{"formula": "thiourea (CH4N2S)", "sg": "Pnma", "xc": "mBJ", "calculated direct gap Eg,dir [eV]": 4.791}
{"formula": "LiMgBN2", "sg": "I-4m2", "xc": "HSE06", "calculated direct gap Eg,dir [eV]": 4.692, "orientationally averaged effective hole mass (harmonic average) [m0]": 1.097, "Hill shear modulus [GPa]": 27.98, "E_VRH [GPa]": 75.79, "elastic stiffness coefficient c11 [GPa]": 122.8, "elastic stiffness coefficient c12 [GPa]": 52.24}
{"formula": "MoO3-II", "sg": "P21/m", "case": "-1.5% uniaxial deformation along [100]", "xc": "M08-SO", "calculated direct gap Eg,dir [eV]": 7.064, "measured": "MoO3 (orthorhombic alpha-MoO3, Pnma): smallest direct gap = 3.2 eV (nanostructure, diffuse reflectance spectroscopy)"}
{"formula": "C10H7F2N3O", "sg": "P-1", "xc": "PBEsol+D3", "calculated direct gap Eg,dir [eV]": 3.228}
{"formula": "TiSn3S6Se2", "sg": "C2", "case": "-1.6% (100) biaxial strain", "xc": "rev-vdW-DF2", "remark": "doubtful: the gap is so narrow that the bands may be crossed or inverted", "calculated direct gap Eg,dir [eV]": 0.151}
{"formula": "K2CaPbBr6", "sg": "Fm-3m", "xc": "HSE06", "calculated direct gap Eg,dir [eV]": 4.633, "orientationally averaged effective hole mass (harmonic average) [m0]": 1.143}
{"formula": "C6Br6", "sg": "P21/c", "xc": "r2SCANh", "calculated direct gap Eg,dir [eV]": 3.528}
{"formula": "KSiO2H", "sg": "Cmcm", "case": "constrained to the KCO2H lattice", "xc": "DSH", "calculated direct gap Eg,dir [eV]": 5.140}
{"formula": "moissanite-6H (SiC)", "xc": "DD-RSH-CAM", "calculated direct gap Eg,dir [eV]": 4.392, "measured": "SiC (cubic, F-43m): smallest direct gap = 6.0 eV (300 K)"}
{"formula": "AgSnGaF6", "sg": "P3", "case": "+1.5% (0001) biaxial strain", "xc": "DD-RSH-CAM", "calculated direct gap Eg,dir [eV]": 7.212}
{"formula": "C5H9NO3S", "sg": "P1", "xc": "LC-ωPBE", "calculated direct gap Eg,dir [eV]": 11.56}
{"formula": "LiZnCdGaSe4", "sg": "I-4", "case": "+2.25% biaxial strain in (110), no Poisson relaxation", "xc": "B1WC", "calculated direct gap Eg,dir [eV]": 2.208}
{"formula": "Hf2Pt2S3Se5", "sg": "P3m1", "case": "+2% uniaxial deformation along [1-100]", "xc": "r2SCANh", "calculated direct gap Eg,dir [eV]": 1.713}
{"formula": "Cs2TeAt6", "sg": "I4/mmm", "xc": "r2SCAN+rVV10", "calculated direct gap Eg,dir [eV]": 1.389}
{"formula": "Pb3CdS4", "sg": "Pmm2", "xc": "HSEsol", "calculated direct gap Eg,dir [eV]": 0.786}
{"formula": "CsSiS3", "sg": "P-1", "xc": "PBE0", "calculated direct gap Eg,dir [eV]": 4.220}
{"formula": "SbF3", "sg": "Ama2", "xc": "rev-vdW-DF2", "calculated direct gap Eg,dir [eV]": 4.737}
{"formula": "Ca2Ta2O7", "sg": "Fd-3m", "case": "-0.5% uniaxial deformation along [110]", "xc": "MVS", "calculated direct gap Eg,dir [eV]": 3.022}
{"formula": "Mg2GeO4", "sg": "I4/mmm", "xc": "r2SCAN", "calculated direct gap Eg,dir [eV]": 4.008, "measured": "Mg2GeO4 (spinel, Fd-3m): optical gap = 5.1 eV (film, spectroscopic ellipsometry)"}
{"formula": "orthorhombic KNbO3", "case": "[001], [100] shear strain component = +3%", "xc": "r2SCAN", "remark": "doubtful: the cells may differ in a second way, such as a distortion that only some of them made, so their differences needn't come from the stated change", "calculated direct gap Eg,dir [eV]": 3.476}
{"formula": "Cu3PO4", "sg": "P-3m1", "xc": "vdW-DF3-opt1", "calculated direct gap Eg,dir [eV]": 0.884}
{"formula": "WMo3S2Te6", "sg": "Imm2", "case": "+1.5% (010) biaxial strain", "xc": "r2SCAN+rVV10", "calculated direct gap Eg,dir [eV]": 0.497}
{"formula": "C4H5IN2O", "sg": "P-1", "case": "at 2 GPa", "xc": "PBE0-1/3", "calculated direct gap Eg,dir [eV]": 6.122}
{"formula": "In2B2PAs3", "sg": "Cm", "case": "+1.5% (010) biaxial strain", "xc": "HSE06", "calculated direct gap Eg,dir [eV]": 0.441}
{"formula": "Ge2Sn4Se5Te", "sg": "P3m1", "case": "[1-100], [11-20] shear strain component = +4.5%", "xc": "HSE06", "calculated direct gap Eg,dir [eV]": 0.335}
{"formula": "Mg3STe2", "sg": "Imm2", "xc": "AK13", "calculated direct gap Eg,dir [eV]": 4.386}
{"formula": "half-Heusler HfNiSn", "sg": "F-43m", "xc": "BLYP", "calculated direct gap Eg,dir [eV]": 1.148}
{"formula": "B4NP2As", "sg": "P3m1", "xc": "HSE06", "calculated direct gap Eg,dir [eV]": 0.928}
{"formula": "Ba2BiTaO6", "sg": "R-3", "case": "pressurized to 6 GPa", "xc": "evGW0@PBEsol", "calculated direct gap Eg,dir [eV]": 3.594, "optical transition energy (median) [eV]": 8.422, "measured": "Ba2BiTaO6 (R-3): band gap = 3.2 eV (film, 40 nm, optical absorption)"}
{"formula": "B3 MgSe", "case": "+3% biaxial strain in (001), no Poisson relaxation", "xc": "DSH", "calculated direct gap Eg,dir [eV]": 4.178, "optical transition energy (median) [eV]": 7.895, "measured": "unstrained MgSe (zinc blende, F-43m): band gap = 4.05 eV (300 K)"}
{"formula": "B6NP5", "sg": "Pmm2", "case": "+3% (001) biaxial strain", "xc": "HSE06", "calculated direct gap Eg,dir [eV]": 1.622, "optical transition energy (median) [eV]": 7.338, "energy relative to the unstrained structure [meV atom⁻¹]": 24.22, "mean in-plane stress σ∥ (positive = tensile) [GPa]": 11.88}
{"formula": "CuAg3Zn2Si2S8", "sg": "P1", "case": "+1% uniaxial deformation along [010]", "xc": "r2SCAN", "calculated direct gap Eg,dir [eV]": 1.682}